Relaxed structures from a DFT study of interstitial Al in PbS (Fm-3m)

They can include metastable forms and reference structures, such as a clean host or a free molecule. Learned potentials proposed many of the starting structures, and made any amorphous part.

A periodic cell (AlPb27S27, charge +3), relaxed in r2SCAN+rVV10:
55
Lattice="8.9129 0 -8.9129 0 8.9129 -8.9129 8.9129 8.9129 0" pbc="T T T"
S 8.901 8.904 -14.845
S 12.059 12.116 -14.686
S 14.697 14.646 -14.698
Al 13.374 13.395 -13.367
S 14.686 12.109 -12.052
S 12.045 14.645 -12.041
S 9.015 5.932 -11.889
S 11.897 8.767 -11.895
Pb 8.927 8.912 -11.885
S 5.957 9.061 -11.868
S 8.825 11.888 -11.883
Pb 6.23 6.227 -11.597
Pb 11.623 11.591 -11.629
S 11.89 5.93 -9.011
S 5.942 11.888 -9
Pb 8.914 0.007 -8.913
Pb 5.953 2.952 -8.881
S 8.91 2.976 -8.914
Pb 8.913 5.926 -8.912
Pb 2.955 5.953 -8.892
S 2.981 8.903 -8.926
Pb 5.94 8.911 -8.899
S 8.912 8.897 -8.913
Pb 11.882 8.91 -8.926
S 14.847 8.907 -8.904
Pb 8.913 11.872 -8.915
S 8.913 14.842 -8.913
S 5.937 5.933 -8.816
S 11.88 11.884 -8.828
Pb 11.596 6.222 -6.227
Pb 6.199 11.588 -6.202
Pb 5.946 0.005 -5.95
S 6.01 2.864 -6.007
Pb 8.879 2.95 -5.955
Pb 0.021 5.953 -5.958
S 2.896 6.059 -6.017
Pb 2.957 8.898 -5.954
S 11.867 9.058 -5.961
Pb 2.977 2.999 -5.937
Pb 5.923 5.914 -5.922
S 8.814 5.93 -5.937
S 5.93 8.767 -5.931
Pb 8.9 8.907 -5.944
S 9.002 11.884 -5.946
Pb 2.962 0.003 -2.967
Pb 0.031 2.951 -2.959
Pb 5.936 3.006 -2.979
Pb 2.993 5.916 -2.991
Pb 8.893 5.957 -2.955
Pb 5.956 8.903 -2.958
S 8.923 8.907 -2.98
S 2.905 2.863 -2.907
S 6.021 6.061 -2.896
Pb 2.957 2.949 -0.035
Pb 5.959 5.956 -0.022

A periodic cell (AlPb27S27, charge +1), relaxed in r2SCAN+rVV10:
55
Lattice="8.9129 0 -8.9129 0 8.9129 -8.9129 8.9129 8.9129 0" pbc="T T T"
Pb 14.866 14.861 -17.801
Pb 17.815 14.858 -14.862
S 8.903 8.921 -14.836
Pb 14.847 17.778 -14.846
S 14.781 14.691 -14.723
S 12.13 12.191 -14.612
Al 13.439 13.56 -13.3
S 14.711 12.142 -12.03
S 12.019 14.692 -11.955
S 9.079 5.941 -11.922
S 11.918 8.793 -11.888
Pb 8.925 8.908 -11.89
S 5.965 9.065 -11.86
S 8.85 11.878 -11.878
Pb 8.942 14.863 -11.874
Pb 11.892 17.779 -11.893
Pb 11.649 11.611 -11.65
Pb 6.334 6.246 -11.492
S 11.913 5.932 -9.022
S 5.948 11.879 -8.975
Pb 5.955 2.968 -8.886
S 8.913 3.005 -8.915
Pb 8.905 5.969 -8.919
S 2.99 8.921 -8.922
Pb 5.936 8.909 -8.9
Pb 11.887 8.905 -8.928
S 14.861 8.941 -8.879
S 8.93 8.982 -8.898
Pb 8.912 11.913 -8.913
S 8.921 14.883 -8.906
Pb 11.878 14.858 -8.923
S 5.903 5.942 -8.751
S 11.891 11.869 -8.819
Pb 11.551 6.189 -6.274
Pb 6.178 11.613 -6.178
S 6.027 2.86 -5.979
Pb 8.88 2.949 -5.964
S 2.915 6.066 -5.997
Pb 2.944 8.879 -5.968
Pb 2.969 2.998 -5.943
Pb 5.901 5.902 -5.877
S 8.803 5.93 -5.913
S 5.936 8.794 -5.91
Pb 8.9 8.902 -5.94
S 11.88 9.058 -5.948
S 9.009 11.869 -5.935
Pb 0.028 2.967 -2.958
Pb 5.945 3.012 -2.965
Pb 3.037 5.901 -3.013
Pb 5.954 8.902 -2.96
S 8.948 8.941 -2.964
S 2.932 2.861 -2.889
S 6.041 6.064 -2.877
Pb 2.952 2.948 -0.037
Pb 8.91 8.911 -0.003

A periodic cell (AlPb27S27, charge +1), relaxed in r2SCAN+rVV10 with forces of up to 0.19 eV/Å left:
55
Lattice="8.9129 0 -8.9129 0 8.9129 -8.9129 8.9129 8.9129 0" pbc="T T T"
S 8.982 8.926 -14.802
Pb 14.848 11.903 -14.826
S 12.013 11.612 -14.738
S 14.723 15.019 -14.679
Al 12.599 15.52 -14.143
S 12.07 15.017 -12.019
S 9.059 5.945 -11.856
Pb 14.887 8.955 -11.856
S 8.984 11.881 -11.914
Pb 11.916 11.897 -11.9
Pb 8.943 8.946 -11.847
S 6.035 8.966 -11.795
S 11.972 9.025 -11.824
Pb 6.007 11.928 -11.822
S 14.919 11.938 -11.823
Pb 8.945 14.881 -11.834
Pb 6.135 5.985 -11.698
S 12.119 6.035 -9.216
S 8.852 2.805 -8.98
Pb 8.829 5.852 -9.002
Pb 11.906 8.902 -8.957
S 3.031 8.926 -8.853
Pb 5.983 8.947 -8.885
Pb 8.926 11.853 -8.904
S 11.871 11.873 -8.866
Pb 14.846 11.866 -8.921
Pb 11.889 14.812 -8.896
Pb 6.001 14.882 -8.886
S 5.981 5.946 -8.77
S 8.986 8.785 -8.849
S 14.91 8.933 -8.829
S 5.919 11.883 -8.85
S 9.006 14.759 -8.83
Pb 11.028 5.139 -6.802
S 2.826 5.781 -6.092
Pb 2.961 8.854 -5.958
S 8.968 11.874 -5.961
Pb 11.85 11.894 -5.983
Pb 6.06 0.15 -5.931
Pb 8.787 2.908 -5.947
S 5.962 3.072 -5.871
Pb 5.868 5.997 -5.873
Pb 8.875 8.903 -5.927
S 6.01 9.03 -5.857
Pb 8.936 14.813 -5.944
S 12.021 8.705 -5.811
S 8.612 6.038 -5.718
S 3.049 3.069 -2.959
Pb 3.046 5.994 -3.05
Pb 8.908 11.863 -2.983
Pb 2.987 0.148 -2.861
S 9.003 8.93 -2.923
S 6.082 6 -2.836
Pb 2.97 2.906 -0.133
Pb 8.895 8.874 -0.022

A periodic cell (AlPb27S27, charge +1), relaxed in r2SCAN+rVV10 with forces of up to 0.10 eV/Å left:
55
Lattice="8.9129 0 -8.9129 0 8.9129 -8.9129 8.9129 8.9129 0" pbc="T T T"
S 14.984 14.867 -14.867
Pb 5.992 8.936 -14.828
S 8.848 9.024 -14.796
S 11.903 11.734 -14.83
Pb 12.23 14.596 -14.496
S 8.954 5.944 -12.026
S 11.898 8.931 -11.965
Pb 5.951 5.913 -11.86
Pb 11.902 5.942 -11.858
S 5.948 8.879 -11.872
Pb 8.911 8.924 -11.895
S 14.848 11.818 -11.887
Pb 5.964 11.893 -11.862
S 8.924 11.861 -11.903
Pb 11.886 11.9 -11.857
Pb 2.993 8.927 -11.832
S 11.865 14.865 -11.76
Pb 8.535 5.64 -9.276
Pb 12.132 9.185 -9.136
S 3.03 9.023 -8.976
S 8.837 14.732 -8.986
S 8.908 2.814 -8.917
Pb 5.949 2.982 -8.897
Pb 11.89 3.017 -8.885
S 5.798 5.947 -8.864
Pb 2.924 5.984 -8.86
Pb 5.932 8.918 -8.909
S 14.936 8.923 -8.904
S 5.922 11.861 -8.9
Pb 8.909 11.893 -8.918
S 11.87 12.003 -8.892
Pb 8.921 17.784 -8.903
S 11.769 6.102 -8.82
S 9.088 8.648 -8.743
Al 10.357 7.232 -7.465
S 11.669 8.608 -6.161
Pb 0.061 5.986 -5.995
S 9.007 6.099 -6.048
S 8.935 12.004 -5.951
Pb 3.012 3.006 -5.908
S 5.963 2.962 -5.947
Pb 8.934 3.015 -5.933
S 3.045 5.815 -5.871
Pb 5.972 5.941 -5.924
Pb 2.986 8.883 -5.927
S 5.862 8.928 -5.927
Pb 5.968 11.889 -5.935
Pb 8.687 9.171 -5.694
Pb 0.012 2.971 -2.962
S 2.963 2.958 -2.952
S 5.946 5.921 -2.963
Pb 8.913 5.932 -2.982
Pb 5.957 8.885 -2.961
S 8.92 8.919 -2.888
Pb 5.931 5.933 -0.001

A periodic cell (AlPb27S27, charge +1), relaxed in r2SCAN+rVV10:
55
Lattice="8.9129 0 -8.9129 0 8.9129 -8.9129 8.9129 8.9129 0" pbc="T T T"
Pb 14.84 17.772 -14.855
S 8.893 8.917 -14.844
S 14.758 14.665 -14.747
S 12.09 12.154 -14.65
Al 13.393 13.533 -13.346
S 14.673 12.127 -12.066
S 11.996 14.666 -11.977
S 9.052 5.932 -11.92
S 11.905 8.777 -11.901
Pb 8.911 8.902 -11.884
S 5.951 9.044 -11.873
S 8.838 11.872 -11.888
Pb 8.924 14.854 -11.869
Pb 11.883 17.771 -11.902
Pb 11.643 11.604 -11.651
Pb 6.304 6.22 -11.525
S 11.917 5.927 -9.04
S 5.938 11.873 -8.988
Pb 5.956 2.951 -8.894
S 8.913 2.998 -8.914
Pb 8.907 5.966 -8.92
S 2.983 8.918 -8.932
Pb 5.941 8.906 -8.913
Pb 11.887 8.9 -8.926
S 14.846 8.925 -8.893
S 8.924 8.971 -8.902
Pb 8.908 11.908 -8.917
Pb 11.867 14.849 -8.927
Pb 5.957 14.852 -8.905
S 8.918 14.871 -8.908
S 5.905 5.935 -8.778
S 11.876 11.861 -8.838
Pb 11.534 6.189 -6.291
Pb 6.177 11.604 -6.184
S 6.009 2.844 -6.003
Pb 8.879 2.948 -5.955
S 2.9 6.051 -6.011
Pb 2.946 8.873 -5.966
S 11.865 9.041 -5.963
S 8.991 11.861 -5.951
Pb 8.898 14.85 -5.958
Pb 2.969 2.995 -5.946
Pb 5.889 5.891 -5.889
S 8.784 5.924 -5.91
S 5.922 8.776 -5.925
Pb 8.899 8.897 -5.938
Pb 0.018 2.951 -2.958
Pb 5.945 3.002 -2.969
Pb 3.025 5.891 -3.024
Pb 5.954 8.891 -2.962
S 8.935 8.927 -2.978
S 2.908 2.844 -2.906
S 6.017 6.051 -2.9
Pb 2.961 2.949 -0.035
Pb 8.902 8.9 -0.012

A periodic cell (AlPb64S64, charge +3), relaxed in r2SCAN+rVV10:
129
Lattice="-11.8838 0 11.8838 0 11.8838 11.8838 -11.8838 11.8838 0" pbc="T T T"
Pb -5.948 5.958 0.049
Pb -8.903 8.911 0.047
S -5.941 5.949 2.915
S -8.914 8.921 2.916
Pb -2.973 0.006 2.973
Pb -5.924 2.965 2.96
S -2.97 2.978 2.969
Pb -8.919 5.947 3.001
Pb -5.942 8.924 3.004
S -11.886 11.893 2.969
S -5.945 2.926 5.945
Pb -8.914 3.013 5.94
Pb -2.959 2.965 5.924
Pb -11.853 5.947 5.936
Pb -5.94 5.945 5.94
S -2.915 5.95 5.941
Pb -0.048 5.958 5.948
S -11.938 8.92 5.941
Pb -8.914 8.926 5.941
Pb -3.003 8.924 5.942
S -14.867 11.882 5.948
Pb -11.901 11.905 5.922
S -8.912 11.95 5.942
Pb -5.943 11.86 5.942
S -11.877 14.872 5.946
Pb -5.957 0.052 5.956
S -8.864 5.998 5.991
Pb -14.808 8.911 5.952
S -5.987 8.879 5.988
Pb -8.904 14.817 5.951
Pb -8.899 0.053 8.898
S -8.91 2.926 8.909
Pb -11.895 2.965 8.931
Pb -5.94 3.013 8.915
S -11.939 5.95 8.913
Pb -8.915 5.946 8.914
Pb -3.001 5.946 8.918
Pb -14.806 5.958 8.907
S -5.991 5.998 8.863
S -14.752 8.934 8.926
Pb -11.851 8.924 8.913
S -8.867 8.879 8.867
Pb -5.942 8.925 8.914
S -2.916 8.921 8.914
Pb -0.047 8.911 8.902
Pb -14.791 11.95 8.912
S -11.875 11.886 8.906
Pb -8.912 11.86 8.912
S -5.942 11.95 8.912
S -17.812 11.998 8.927
Pb -11.943 14.802 8.911
S -8.924 14.762 8.923
Pb -5.951 14.816 8.905
S -14.859 14.868 8.907
S -11.984 17.821 8.926
Pb -17.539 9.207 9.2
Pb -9.194 17.548 9.195
Pb -11.881 0.006 11.881
Pb -14.856 2.979 11.883
S -11.886 2.978 11.885
Pb -8.931 2.965 11.895
Pb -11.894 5.93 11.895
Pb -5.936 5.946 11.853
S -14.866 5.953 11.872
S -8.913 5.95 11.939
Pb -14.793 8.918 11.945
S -11.877 8.915 11.877
Pb -8.913 8.924 11.851
S -5.941 8.921 11.938
S -20.791 11.882 11.872
Pb -17.826 11.949 11.947
S -14.852 11.892 11.886
Pb -11.894 11.901 11.893
S -8.907 11.886 11.875
Pb -5.922 11.904 11.9
S -2.969 11.894 11.886
Pb -14.844 14.85 11.894
Pb -8.911 14.802 11.944
S -17.832 14.869 11.879
S -11.886 14.86 11.886
S -5.947 14.873 11.877
S -14.862 17.838 11.876
Pb -11.94 17.834 11.94
Pb -14.84 20.823 11.898
S -11.875 20.799 11.875
S -17.813 8.935 11.986
S -8.926 17.821 11.984
Pb -14.844 5.931 14.844
Pb -8.907 5.958 14.806
Pb -11.945 8.918 14.793
S -8.927 8.934 14.752
Pb -5.952 8.911 14.808
Pb -20.817 11.905 14.838
Pb -14.845 11.902 14.844
Pb -8.912 11.95 14.791
Pb -17.828 14.802 14.795
Pb -11.894 14.85 14.844
S -17.812 17.819 14.754
Pb -14.798 17.834 14.798
Pb -11.899 20.822 14.84
Pb -11.883 2.979 14.856
S -11.872 5.953 14.866
S -14.862 8.915 14.862
S -17.832 11.884 14.863
S -11.886 11.892 14.852
S -5.948 11.881 14.867
S -20.793 14.872 14.861
S -14.853 14.861 14.852
S -8.908 14.868 14.859
S -11.876 17.838 14.862
S -14.864 20.8 14.863
Pb -9.199 9.207 17.539
Pb -17.543 17.547 17.544
S -11.986 8.934 17.812
S -14.863 11.885 17.832
Pb -11.947 11.95 17.826
S -8.927 11.998 17.812
S -17.815 14.762 17.814
Pb -14.794 14.802 17.828
S -11.879 14.868 17.831
S -14.754 17.82 17.813
S -20.624 18.016 17.998
S -17.998 20.634 17.998
Al -19.31 19.324 19.311
S -17.998 18.016 20.624
S -20.623 20.633 20.623
Pb -14.838 11.905 20.816
S -11.872 11.881 20.791
S -14.862 14.873 20.792

A periodic cell (AlPb64S64, charge +1), relaxed in r2SCAN+rVV10:
129
Lattice="-11.8838 0 11.8838 0 11.8838 11.8838 -11.8838 11.8838 0" pbc="T T T"
Pb -5.935 2.974 2.979
S -2.969 2.963 2.99
Pb -8.879 5.975 3.001
S -5.924 5.952 2.99
Pb -11.879 8.921 2.983
S -8.9 8.928 2.992
S -11.89 11.885 2.985
S -11.716 15.014 5.663
Pb -3.103 2.956 5.808
S -14.962 11.761 5.833
Pb -11.908 11.757 5.813
S -5.922 2.963 5.945
S -11.885 8.93 5.943
Pb -8.927 2.977 5.959
Pb -11.876 5.931 5.959
S -2.949 5.881 5.96
S -8.896 5.958 5.977
Pb -5.928 5.965 5.96
Pb -8.894 8.929 5.961
S -5.933 8.915 5.953
S -8.966 11.899 5.963
Pb -5.943 11.895 5.95
Pb -12.76 13.987 8.035
Pb -8.922 0.019 8.92
Pb -11.879 2.969 8.913
S -9.024 2.994 8.937
Pb -6.022 2.986 8.932
S -11.845 5.835 8.947
Pb -14.837 5.934 8.922
Pb -8.902 5.951 8.93
S -5.906 5.973 8.93
Pb -11.864 8.826 8.933
Pb -17.813 8.921 8.919
S -14.852 8.933 8.913
S -8.889 8.941 8.93
Pb -5.919 8.932 8.921
S -2.957 8.973 8.922
Pb -14.981 11.758 8.891
S -17.807 11.887 8.907
Pb -8.916 11.872 8.943
S -5.881 11.899 8.917
Pb -2.985 11.871 8.903
Pb -14.871 17.824 8.947
S -9.087 14.974 9.027
S -11.755 17.654 9.037
S -11.727 11.608 9.07
S -15.133 15.015 9.082
Al -11.229 15.508 9.564
S -11.765 14.972 11.706
S -11.857 2.992 11.77
S -14.83 11.901 11.826
S -2.949 11.9 11.835
Pb -11.876 0.019 11.873
Pb -14.836 2.977 11.871
Pb -11.866 5.949 11.893
Pb -17.793 5.977 11.917
S -14.816 5.959 11.9
S -8.887 5.961 11.906
Pb -20.76 8.943 11.918
S -17.804 8.93 11.896
Pb -14.836 8.927 11.903
S -11.866 8.941 11.908
Pb -8.895 8.924 11.9
S -5.926 8.923 11.897
Pb -2.975 8.933 11.874
S -20.776 11.915 11.903
Pb -17.807 11.902 11.906
Pb -11.853 11.871 11.88
S -8.881 11.904 11.914
Pb -5.92 11.879 11.877
Pb -20.782 14.867 11.897
S -17.795 14.868 11.916
Pb -14.865 14.881 11.884
S -5.881 14.872 11.897
Pb -17.808 17.838 11.899
S -14.826 17.855 11.912
S -8.875 17.854 11.919
S -11.864 20.854 11.892
Pb -8.778 14.863 12.016
Pb -11.87 17.962 12.017
Pb -11.865 2.984 14.775
Pb -3.006 11.848 14.833
S -5.957 11.891 14.845
S -14.844 20.779 14.849
Pb -14.837 5.966 14.868
S -11.868 5.974 14.888
Pb -17.811 8.93 14.869
S -14.844 8.914 14.865
Pb -11.878 8.931 14.878
S -8.901 8.922 14.87
Pb -20.776 11.902 14.874
S -17.822 11.892 14.86
Pb -14.845 11.894 14.856
S -11.88 11.897 14.913
Pb -8.922 11.878 14.876
S -20.765 14.867 14.882
Pb -17.802 14.854 14.879
S -14.841 14.854 14.927
Pb -11.87 14.864 14.924
S -8.902 14.87 14.912
Pb -20.782 17.837 14.871
S -17.81 17.834 14.87
Pb -14.858 17.812 14.88
S -11.864 17.837 14.918
Pb -17.826 20.794 14.856
S -11.841 14.89 17.737
Pb -14.846 8.915 17.833
Pb -8.923 8.932 17.822
S -11.876 8.971 17.838
S -14.893 11.843 17.786
Pb -5.964 11.849 17.791
Pb -11.895 11.87 17.809
S -8.958 11.899 17.843
Pb -14.867 14.841 17.812
Pb -20.797 14.88 17.813
S -17.753 14.855 17.838
Pb -23.733 17.823 17.807
Pb -17.8 17.814 17.823
S -14.834 17.771 17.843
S -17.833 20.783 17.837
Pb -14.892 20.766 17.789
S -20.767 17.853 17.851
Pb -11.865 8.983 20.813
S -11.839 11.802 20.842
Pb -17.756 14.869 20.812
S -14.938 14.891 20.841
S -17.76 17.839 20.817
Pb -20.66 17.963 20.809
S -20.787 20.854 20.816

A periodic cell (AlPb27S27, charge +3), relaxed in HSE06:
55
Lattice="8.9129 0 -8.9129 0 8.9129 -8.9129 8.9129 8.9129 0" pbc="T T T"
S 8.899 8.904 -14.846
S 12.053 12.117 -14.691
S 14.703 14.65 -14.703
Al 13.374 13.397 -13.367
S 14.692 12.112 -12.046
S 12.04 14.65 -12.035
S 9.001 5.935 -11.889
Pb 11.882 5.943 -11.88
S 11.895 8.783 -11.893
Pb 8.924 8.912 -11.883
S 5.958 9.046 -11.867
Pb 5.958 11.888 -11.869
S 8.836 11.884 -11.879
Pb 6.216 6.214 -11.612
Pb 11.635 11.611 -11.64
S 11.89 5.934 -8.997
S 5.946 11.884 -8.988
Pb 8.914 0.008 -8.912
Pb 5.955 2.947 -8.863
S 8.911 2.976 -8.915
Pb 8.913 5.927 -8.912
Pb 2.949 5.955 -8.877
S 2.98 8.903 -8.927
Pb 5.941 8.91 -8.903
S 8.913 8.895 -8.914
Pb 11.881 8.909 -8.924
S 14.848 8.906 -8.902
Pb 8.913 11.871 -8.915
S 8.913 14.843 -8.913
S 5.937 5.936 -8.829
S 11.876 11.879 -8.839
Pb 11.612 6.207 -6.212
Pb 6.187 11.61 -6.189
Pb 5.949 0.017 -5.953
S 6.001 2.868 -5.999
Pb 8.86 2.947 -5.957
Pb 0.035 5.955 -5.965
S 2.901 6.053 -6.011
Pb 2.955 8.882 -5.957
S 11.866 9.044 -5.962
S 8.99 11.879 -5.95
Pb 11.866 11.881 -5.96
Pb 5.946 5.942 -5.945
S 8.828 5.934 -5.937
S 5.933 8.783 -5.933
Pb 8.902 8.907 -5.946
Pb 2.96 0.017 -2.965
Pb 0.049 2.946 -2.958
Pb 5.958 8.886 -2.956
S 8.924 8.906 -2.978
S 2.914 2.867 -2.916
Pb 8.878 5.959 -2.948
S 6.014 6.055 -2.902
Pb 2.956 2.947 -0.054
Pb 5.965 5.958 -0.036

A periodic cell (AlPb27S27, charge +1), relaxed in HSE06:
55
Lattice="8.9129 0 -8.9129 0 8.9129 -8.9129 8.9129 8.9129 0" pbc="T T T"
S 8.99 8.948 -14.805
Pb 14.846 11.891 -14.831
S 12.036 11.611 -14.714
S 14.726 15.024 -14.676
Al 12.588 15.504 -14.156
S 12.074 15.023 -12.015
Pb 8.937 8.946 -11.853
Pb 14.881 8.952 -11.863
S 8.984 11.877 -11.918
Pb 11.912 11.888 -11.902
S 9.055 5.942 -11.845
S 6.044 8.97 -11.788
S 11.977 9.03 -11.809
Pb 6.003 11.921 -11.827
S 14.925 11.933 -11.819
Pb 8.932 14.879 -11.846
Pb 6.112 5.984 -11.72
S 12.115 6.057 -9.2
S 8.842 2.799 -8.99
Pb 8.823 5.862 -9.008
Pb 11.9 8.903 -8.957
S 8.983 8.781 -8.852
Pb 5.977 8.948 -8.893
Pb 8.925 11.859 -8.905
S 11.859 11.894 -8.85
Pb 14.853 11.862 -8.928
Pb 11.881 14.81 -8.892
Pb 5.987 14.881 -8.899
S 5.991 5.943 -8.777
S 3.029 8.949 -8.843
S 14.911 8.932 -8.829
S 5.915 11.879 -8.85
S 9.007 14.752 -8.828
Pb 11.029 5.122 -6.8
S 2.836 5.788 -6.08
Pb 2.959 8.871 -5.959
S 8.983 11.893 -5.974
Pb 11.844 11.898 -5.986
Pb 8.94 14.809 -5.95
Pb 6.048 0.131 -5.933
Pb 8.783 2.9 -5.943
S 5.981 3.068 -5.869
Pb 5.891 5.981 -5.888
Pb 8.876 8.902 -5.932
S 6.025 9.033 -5.854
S 12.034 8.706 -5.798
S 8.627 6.059 -5.722
Pb 3.031 5.979 -3.026
Pb 8.901 11.859 -2.976
Pb 2.986 0.131 -2.871
S 3.052 3.067 -2.939
S 9.005 8.93 -2.923
S 6.083 6.002 -2.837
Pb 2.973 2.9 -0.136
Pb 8.888 8.887 -0.029

A periodic cell (AlPb27S27, charge +2, net moment 1 μB), relaxed in HSE06:
55
Lattice="8.9129 0 -8.9129 0 8.9129 -8.9129 8.9129 8.9129 0" pbc="T T T"
Pb 14.854 17.809 -14.861
S 8.899 8.914 -14.846
S 12.07 12.14 -14.672
S 14.724 14.66 -14.718
Al 13.381 13.459 -13.359
S 14.682 12.126 -12.056
S 12.025 14.66 -12.013
S 9.027 5.937 -11.897
S 11.896 8.784 -11.893
Pb 8.919 8.907 -11.886
S 5.958 9.048 -11.868
Pb 5.953 11.894 -11.874
S 8.831 11.874 -11.882
Pb 11.876 17.809 -11.886
Pb 6.262 6.211 -11.566
Pb 11.64 11.615 -11.646
S 11.897 5.932 -9.019
S 5.944 11.874 -8.994
Pb 5.957 2.948 -8.871
S 8.91 2.98 -8.916
Pb 8.912 5.947 -8.914
S 2.981 8.914 -8.928
Pb 5.939 8.908 -8.907
S 8.917 8.938 -8.91
Pb 11.882 8.903 -8.925
S 14.85 8.921 -8.899
Pb 8.912 11.891 -8.914
S 8.914 14.855 -8.913
Pb 11.867 14.859 -8.909
Pb 8.909 17.815 -8.917
S 5.928 5.938 -8.802
S 11.876 11.867 -8.832
Pb 11.571 6.194 -6.255
Pb 6.182 11.614 -6.186
S 6.007 2.855 -6.004
Pb 8.863 2.944 -5.959
S 2.897 6.051 -6.015
Pb 2.95 8.865 -5.962
S 11.866 9.047 -5.961
S 8.997 11.867 -5.95
Pb 11.871 11.887 -5.955
Pb 8.916 14.859 -5.959
Pb 5.915 5.925 -5.913
S 8.806 5.931 -5.93
S 5.931 8.784 -5.932
Pb 8.901 8.903 -5.945
Pb 0.042 2.947 -2.957
Pb 3.001 5.925 -2.998
Pb 8.908 5.949 -2.958
Pb 5.954 8.875 -2.96
S 8.928 8.92 -2.977
S 2.908 2.855 -2.909
S 6.02 6.051 -2.896
Pb 2.955 2.946 -0.052
Pb 5.956 5.949 -0.008

A periodic cell (AlPb27S27, charge +3), relaxed in DD-RSH-CAM:
55
Lattice="8.9129 0 -8.9129 0 8.9129 -8.9129 8.9129 8.9129 0" pbc="T T T"
S 8.898 8.902 -14.845
S 12.053 12.122 -14.691
S 14.704 14.647 -14.704
Al 13.374 13.4 -13.367
S 14.691 12.116 -12.046
S 12.04 14.646 -12.034
S 9.003 5.932 -11.891
S 11.897 8.775 -11.896
Pb 8.923 8.912 -11.885
S 5.956 9.053 -11.869
Pb 5.954 11.896 -11.873
S 8.835 11.887 -11.881
Pb 6.216 6.218 -11.613
Pb 11.637 11.61 -11.642
S 11.892 5.931 -8.999
S 5.945 11.887 -8.989
Pb 8.914 0.006 -8.912
Pb 5.953 2.948 -8.868
S 8.911 2.977 -8.915
Pb 8.914 5.926 -8.912
Pb 2.949 5.953 -8.882
S 2.981 8.902 -8.929
Pb 5.94 8.911 -8.904
S 8.913 8.894 -8.914
Pb 11.883 8.91 -8.923
S 14.848 8.905 -8.901
Pb 8.913 11.873 -8.915
S 8.913 14.843 -8.913
S 5.935 5.933 -8.826
S 11.877 11.882 -8.838
Pb 11.613 6.211 -6.211
Pb 6.186 11.609 -6.188
S 6.002 2.863 -6
Pb 8.864 2.947 -5.955
Pb 0.03 5.954 -5.964
S 2.899 6.058 -6.013
Pb 2.955 8.891 -5.957
S 11.867 9.05 -5.961
Pb 11.87 11.89 -5.956
Pb 5.946 0.008 -5.949
Pb 5.941 5.932 -5.94
S 8.825 5.931 -5.935
S 5.93 8.775 -5.93
Pb 8.903 8.908 -5.944
S 8.992 11.882 -5.949
Pb 2.963 0.008 -2.968
Pb 0.045 2.947 -2.96
Pb 2.974 5.933 -2.972
Pb 5.959 8.896 -2.955
S 8.926 8.905 -2.978
S 2.913 2.863 -2.915
Pb 8.883 5.958 -2.949
S 6.016 6.06 -2.901
Pb 2.958 2.948 -0.05
Pb 5.965 5.957 -0.032

A periodic cell (AlPb27S27, charge +1), relaxed in DD-RSH-CAM with forces of up to 0.13 eV/Å left:
55
Lattice="8.9129 0 -8.9129 0 8.9129 -8.9129 8.9129 8.9129 0" pbc="T T T"
S 8.981 8.941 -14.802
Pb 14.841 11.892 -14.827
S 12.011 11.617 -14.74
S 14.74 15.021 -14.676
Al 12.618 15.534 -14.126
S 12.069 15.019 -12.003
S 9.059 5.943 -11.858
Pb 8.946 8.947 -11.851
Pb 14.892 8.96 -11.852
S 8.982 11.878 -11.919
Pb 11.916 11.889 -11.907
S 6.041 8.967 -11.792
S 11.98 9.03 -11.823
Pb 6.007 11.929 -11.823
S 14.926 11.938 -11.819
Pb 8.932 14.881 -11.844
Pb 6.121 5.986 -11.711
S 12.102 6.029 -9.195
S 8.852 2.804 -8.979
Pb 8.81 5.862 -9.021
Pb 11.902 8.899 -8.963
S 8.982 8.779 -8.853
S 3.032 8.94 -8.85
Pb 5.98 8.949 -8.884
Pb 8.929 11.858 -8.901
S 11.866 11.88 -8.862
Pb 14.852 11.861 -8.924
Pb 11.875 14.809 -8.874
Pb 5.991 14.883 -8.898
S 5.977 5.944 -8.777
S 14.907 8.933 -8.824
S 5.913 11.881 -8.85
S 8.993 14.757 -8.844
Pb 11.04 5.147 -6.789
S 2.846 5.793 -6.069
Pb 2.955 8.869 -5.964
S 8.97 11.879 -5.968
Pb 11.84 11.912 -5.991
Pb 8.958 14.808 -5.956
Pb 6.05 0.137 -5.93
Pb 8.772 2.889 -5.94
S 5.969 3.067 -5.866
Pb 5.89 5.986 -5.885
Pb 8.87 8.899 -5.93
S 6.012 9.033 -5.851
S 12.021 8.712 -5.811
S 8.632 6.031 -5.734
S 3.054 3.066 -2.951
Pb 3.035 5.983 -3.026
Pb 8.905 11.859 -2.977
Pb 2.989 0.134 -2.869
S 9.009 8.932 -2.926
S 6.083 6.005 -2.839
Pb 2.974 2.889 -0.145
Pb 8.891 8.882 -0.026

A periodic cell (AlPb27S27, charge +2, net moment 1 μB), relaxed in DD-RSH-CAM:
55
Lattice="8.9129 0 -8.9129 0 8.9129 -8.9129 8.9129 8.9129 0" pbc="T T T"
Pb 14.852 17.806 -14.86
S 8.897 8.912 -14.845
S 12.07 12.142 -14.673
S 14.725 14.655 -14.719
Al 13.381 13.458 -13.359
S 14.683 12.129 -12.055
S 12.024 14.655 -12.012
S 9.028 5.934 -11.898
S 11.9 8.775 -11.898
Pb 8.92 8.908 -11.886
S 5.957 9.056 -11.868
S 8.829 11.877 -11.884
Pb 11.878 17.806 -11.888
Pb 6.26 6.217 -11.568
Pb 11.64 11.611 -11.647
S 11.899 5.929 -9.02
S 5.942 11.877 -8.995
Pb 5.957 2.948 -8.873
S 8.91 2.981 -8.916
Pb 8.913 5.946 -8.914
S 2.982 8.913 -8.93
Pb 5.939 8.908 -8.906
S 8.918 8.938 -8.909
Pb 11.882 8.903 -8.927
S 14.849 8.919 -8.897
Pb 8.912 11.891 -8.914
S 8.914 14.854 -8.912
Pb 11.866 14.859 -8.908
Pb 8.909 17.816 -8.917
S 5.928 5.935 -8.802
S 11.877 11.87 -8.831
Pb 11.573 6.199 -6.253
Pb 6.182 11.611 -6.185
S 6.007 2.851 -6.003
Pb 8.864 2.944 -5.959
S 2.896 6.056 -6.016
Pb 2.949 8.872 -5.963
S 11.867 9.055 -5.961
Pb 11.876 11.897 -5.95
Pb 8.917 14.859 -5.96
Pb 5.912 5.916 -5.909
S 8.805 5.928 -5.928
S 5.927 8.775 -5.928
Pb 8.899 8.903 -5.945
S 8.998 11.87 -5.949
Pb 0.04 2.947 -2.957
Pb 5.948 2.991 -2.965
Pb 3.004 5.916 -3.002
Pb 8.906 5.949 -2.956
Pb 5.955 8.882 -2.959
S 8.93 8.919 -2.978
S 2.908 2.851 -2.909
S 6.021 6.056 -2.896
Pb 2.955 2.945 -0.05
Pb 5.957 5.949 -0.01
